Simulation summary

Within r2SCAN, TaNbRh2Sn2 (space group Pm) is found to have an atomic volume of 19.5 Å^3/atom.
TlFe₂Se₂ (space group Cmcm, #63) was studied in r2SCAN, where its atomic volume equals 21.8 Å^3/atom.
YZrNbN₃ (space group P2₁/m, #11) was studied in r2SCAN, where its atomic volume equals 12.4 Å^3/atom.
Within r2SCAN, YbAl3 (space group Pm-3m) is found to have an atomic volume of 18.5 Å^3/atom.
Within r2SCAN, Zr₃NiGa₃ (space group C2/m, #12) is found to have an atomic volume of 17.8 Å^3/atom.
Within r2SCAN, AgZn₄ (space group Immm, #71) is found to have an atomic volume of 14.8 Å^3/atom.
Within r2SCAN, CaNi5As2 (space group Immm) is found to have an atomic volume of 13.9 Å^3/atom.
Ni3InSnS2 (space group R-3m) was studied in r2SCAN, where its atomic volume equals 16.2 Å^3/atom.
Within r2SCAN, LaCoGe₃ (space group I4mm, #107) is found to have an atomic volume of 18.6 Å^3/atom. In the lab, it shows a volume of 18.67 Å³/atom (diffraction).
Ca3GeBr8 (space group R-3m) was studied in r2SCAN+rVV10, where its atomic volume equals 31.5 Å^3/atom.
Within r2SCAN, CeMnSi₂ (space group Cmcm, #63) is found to have an atomic volume of 18.7 Å^3/atom. As measured, it has a volume of 18.06 Å³/atom (diffraction).
Li₂(UO₂)₃(P₂O₇)₂ (space group P1̄, #2) was studied in r2SCAN, where its atomic volume equals 14.2 Å^3/atom.
Within r2SCAN+rVV10, La₅Sb₂ (space group C2/c, #15) is found to have an atomic volume of 34.5 Å^3/atom.
Rb₂LiAs (space group Cmcm, #63) was studied in r2SCAN+rVV10, where its atomic volume equals 33.1 Å^3/atom.
Within r2SCAN, Mg₂PdGa₃ (space group Pmm2, #25) is found to have an atomic volume of 17.4 Å^3/atom.
PbV(PO₄)₂ (space group C2/m, #12) was studied in r2SCAN+U, where its atomic volume equals 12.9 Å^3/atom.
Within r2SCAN+rVV10, CsGaAl₂Cl₈ (space group R3̄, #148) is found to have an atomic volume of 28.9 Å^3/atom.
Within r2SCAN+rVV10, Li₂Ge₃I₈ (space group C2/m, #12) is found to have an atomic volume of 33.1 Å^3/atom.
K₂MnCr₂S₆ (space group C2/m, #12) was studied in r2SCAN, where its atomic volume equals 21.6 Å^3/atom.
Within r2SCAN, NpPt₆B₂ (space group P6/mmm, #191) is found to have an atomic volume of 16.6 Å^3/atom.
Within r2SCAN+U, Ba₂PuO₅ (space group C2/c, #15) is found to have an atomic volume of 18.0 Å^3/atom.
Within r2SCAN, Ti₄ZnGaC₂ (space group P6̄m2, #187) is found to have an atomic volume of 13.7 Å^3/atom.
Within r2SCAN+rVV10, Rb₂Au₂Se₃ (space group C2/c, #15) is found to have an atomic volume of 30.7 Å^3/atom.
Ti₃Fe₂Co (space group P4/mmm, #123) was studied in r2SCAN, where its atomic volume equals 13.2 Å^3/atom.